First-principles data

Q: What does optB86b-vdW+SOC give for the (110) CoIrGe$_{2}$ surface (Fm$\bar{3}$m) (6.3 Å thick film) (remark: doubtful)?
A: The density of states within about 0.2 eV of the Fermi level is 0.677 states/eV per atom, the largest spin moment on one atom is 0.750 μB and the largest orbital moment on one atom, in size is 0.069 μB.

Task: estimate the DFT-r2SCAN result for ZrNb7Ni (Imm2).
Answer: density 8.344 g/cm³, mean distance to the nearest neighbour 2.749 Å, lattice constant a 3.353 Å, lattice constant b 9.638 Å, lattice constant c 9.856 Å and mean distance from Zr to its 12 nearest neighbours 3.051 Å

Q: What does BEEF-vdW give for the (100) surface of TaV2Co5 (I4/mmm) (9.0 Å film)?
A: The work function is 4.67 eV.

Q: What does vdW-DF-cx give for the (010) CoY$_{3}$Te surface (P2$_{1}$/m) (9.7 Å thick film) (remark: doubtful: it includes the strain energy of another functional's geometry)?
A: The surface energy is 1.41 J/m².

Q: What does DFT-HSE06 give for PbCaS$_{2}$ (P4/mmm)?
A: The volume is 25.0 Å³ per atom.

Q: What does DFT-PBEsol give for the (100) Pb$_{2}$SeTe surface (Pmn2$_{1}$) (9.1 Å thick film)?
A: The surface energy is 0.30 J/m².

Q: What does DFT-HSE06 give for a neutral Si-on-V antisite in MgVSiO5 (Cc) (32-atom cell) (remark: doubtful)?
A: The calculated widest gap near the Fermi level is 3.010 eV.

Task: estimate the DFT-r2SCAN result for B2 nickel monoaluminide (Pm$\bar{3}$m).
Answer: volume 11.7 Å³ per atom
As measured, it has a volume of 11.96 Å³/atom (diffraction).